DFT results

Calculations on the sodium barium lanthanum bromide NaBaLaBr6 (P3) (ε_biax = -0.5% in the (0001) plane) with HSE06 yield a theoretical band gap of 5.21 eV.

With HSE06, we obtain for K2SnSeTe (P21/m) (+0.75% axial strain in the [010] direction) a theoretical band gap of 1.23 eV.

Calculations on Fe2Pt5Zn intermetallic (I4/mmm) (spin-unpolarized) with mBEEF yield a theoretical band gap of 0.00 eV.

With HSEsol, we obtain for BaSr2CaMg4Co4Ga8 (I4/mmm) a theoretical band gap of 0.00 eV.

Calculations on V6Cr5Al intermetallic (Immm) with HSE06 yield a theoretical band gap of 0.00 eV.

With r2SCAN0, we obtain for WAlO4 (C2/m) (-1.2% biaxial strain in the (001) plane) a theoretical band gap of 3.34 eV.

With HSE06, we obtain for Mo3S4 (R-3) (at 3 GPa) a theoretical band gap of 0.00 eV. Measurements on Mo3S4 (Mo6PbS8 type, R-3) at ambient pressure find a band gap of 0 eV (a metal, no gap).

With HSE03, we obtain for CsCu2Br3 (Cmcm) a theoretical band gap of 3.20 eV. In experiments on it, the optical gap is 3.89 eV (powder, photoluminescence excitation peak at room temperature).

With DD-r2SCANH, we obtain for Sn2BO3Br (P321) a theoretical band gap of 3.89 eV.

Calculations on Hf4GaGeB2 (P-6m2) (on the lattice of Hf4GaGeC2) with HSE06 yield a theoretical band gap of 0.00 eV.

Calculations on SrSbAsO6 (P312) with LDA yield a theoretical band gap of 3.11 eV.

With r2SCAN, we obtain for the zirconium copper silver germanide Zr2Cu3AgGe4 (C222) (lattice fixed to that of Zr2Cu3AgSi4) a theoretical band gap of 0.00 eV.